We ran DFT (LDA) on CaSnP2 in I-42d and found that its atomic volume is 25 Å³/atom. When vanadium aluminum carbide MAX phase in P63/mmc (uniaxial strain ∥ [11-20]: -3%) is calculated with hybrid DFT (HSE06), the atomic volume is 11 Å³/atom. We ran LDA+SOC on Li2CdI4 in I-42m and found that its formation energy is -1.2 eV/atom. When RuCuAl2 in Fm-3m is calculated with LDA (VWN), the N(E) within ~0.2 eV of EF is 0.398 states/eV per atom and the average vF is 6.926 10⁵ m/s. We ran MACE-MPA-0 (machine-learned potential) on β-Si3N4 in P63/m (+2.25% shear strain between [0001] and [1-100]) and found that its elastic strain energy is 1.844 meV atom⁻¹ and its stress in shear is 2.476 GPa. When CoCu in Amm2 is calculated with DFT (PBEsol), the bulk elastic modulus is 199 GPa. We ran DFT (PBEsol) on Pd7Cd in Fm-3m (uniaxial strain ∥ [110]: +2.4%) and found that its atomic volume is 15 Å³/atom. We ran DFT (r2SCAN) on BaCu2Ni in R3m and found that its ρab (phonon-limited, 300 K) is 9.282 μΩ cm, its c-axis electron-phonon resistivity at room temperature is 45.28 μΩ cm, its total EPC strength λ is 0.247 and its mean free path of electrons at room temperature is 10.39 nm. We ran DFT (r2SCAN) on Ag2VPO6 in C2/m (at 4 GPa) and found that its distance from P to its farthest first-shell neighbor is 1.541 angstrom and its volumetric change is -4.838 %. We ran hybrid DFT (HSE06) on Cu2MnSiSe4 in I-42m and found that its largest atomic spin magnetic moment is 4.561 Bohr magnetons. When HfMoS3Te in P3m1 is calculated with vdW-DF2, the calculated energy gap is 0.0 eV. When wurtzite InP in P63mc (-0.8% uniaxial strain along [11-20]) is calculated with DFT (PBEsol), the elastic strain energy is 0.449 meV atom⁻¹ and the σ (uniaxial, tension positive) is -0.710 GPa. We ran MACE-MPA-0 (machine-learned potential) on Ti3Ru2Ga in P4/mmm (same cell size and shape as Ti3Fe2Ga) and found that its lowest zone-center optical phonon frequency (negative if imaginary) is 112.9 cm-1. When Cd3Hg2ZnS6 in P3m1 is calculated with DFT (r2SCAN), the harmonic average of the effective mass of holes over crystal directions is 0.306 m₀. When AuCuGa2Te2Se2 in C2 is calculated with HISS, the atomic volume is 26 Å³/atom. We ran PET-MAD-S 1.6 (machine-learned potential) on Fr2LiScBr2Cl4 in I4/mmm and found that its elastic stiffness coefficient c44 is 15.02 GPa, its Poisson's ratio (Hill) is 0.280, its polycrystalline P-wave velocity is 3.011 km s⁻¹, its isotropic aggregate VS is 1.664 km s⁻¹ and its Debye temperature from elastic constants is 178.7 K. When RbKAlF5 in Pmmm (+4.5% shear strain between [010] and [100]) is calculated with r2SCAN+D3(BJ), the total (electronic + ionic) dielectric constant is 5. When In4AsPBi2 in I-4 (-0.75% biaxial strain in the (001) plane) is calculated with DFT (r2SCAN), the lowest zone-center optical phonon frequency (negative if imaginary) is 34.05 cm-1. When Li2AuI in Fm-3m is calculated with DFT (r2SCAN), the formation energy is -0.7 eV/atom. We ran DFT (PBEsol) on Ga2Al2BSb5 in R3m and found that its atomic volume is 27 Å³/atom. When Ga2PN in P-4m2 is calculated with PET-OMAD-S (machine-learned potential), the atomic volume is 15 Å³/atom. We ran DFT (PBEsol) on SnZnSeTe in Pm and found that its Voigt–Reuss–Hill shear modulus is 16.17 GPa, its isotropic Young's modulus in the Voigt–Reuss–Hill (VRH) scheme is 39.11 GPa, its Poisson's ratio (Hill) is 0.210, its polycrystalline P-wave velocity is 2.761 km s⁻¹, its isotropic aggregate VS is 1.673 km s⁻¹ and its Debye temperature from elastic constants is 181.1 K. We ran DFT (r2SCAN) on GaAl5NAs5 in P3m1 and found that its atomic volume is 21 Å³/atom. We ran WC on ScAlN2 in R-3m (uniaxial strain ∥ [11-20]: -0.8%) and found that its calculated energy gap is 0.7 eV. We ran SevenNet-0+D3(BJ) (machine-learned potential) on BaTiP2O8 in P-3m1 and found that its bulk elastic modulus is 74 GPa. When c-boron nitride (+2.4% axial strain along [001] at fixed cross-section) is calculated with TPSS, the calculated minimum direct energy gap is 8.957 eV. Measurements on BN (hexagonal (h-BN), P63/mmc) find a smallest direct gap of 6.45 eV (film, doped, 300 K, photocurrent excitation spectroscopy). We ran DFT (PBEsol) on Mg2Cd3SSe4 in R3m (+0.75% biaxial strain in the (0001) plane) and found that its atomic volume is 27 Å³/atom. When VSSe in P3m1 is calculated with AM05, the N(E) within ~0.4 eV of EF is 0.619 states/eV per atom, the near-EF spin polarization is -8.48 % and the largest atomic spin magnetic moment is 0.573 Bohr magnetons. We ran BLYP on Nb3V2Ge in Cmmm (remark: doubtful: it includes the strain energy of another functional's geometry) and found that its formation energy is 0.0 eV/atom. When Na4BaP2 in R-3m is calculated with WC, the formation energy is -0.5 eV/atom. We ran MEAM (force field) on CoPt3 in Pm-3m (biaxially strained by +1.5% in the (001) plane) and found that its atomic volume is 14 Å³/atom. Measurements on unstrained CoPt3 (Pm-3m) find a volume of 14.06 Å³/atom (diffraction). When BaSr2CaO4 in Cmmm (biaxially strained by -0.8% in the (001) plane) is calculated with DFT (PBEsol) (remark: without LO-TO splitting), the highest-frequency Γ mode without LO–TO splitting is 432 cm-1.